DFT results

- Cu2GaScSe4 (space group I-4): PBEsol atomic volume 22.6 Å^3/atom
- marcasite-type iron diselenide: LDA (remark: doubtful) atomic volume 15.7 Å^3/atom; vs measured: volume = 16.48 Å³/atom (50 K, diffraction)
- CdBe2Ge2 (space group P4/nmm): PET-MAD-S 1.6 (machine-learned potential) atomic volume 15.5 Å^3/atom
- trigonal ordered In0.5Al0.5N (space group No. 156): PBE atomic volume 13.3 Å^3/atom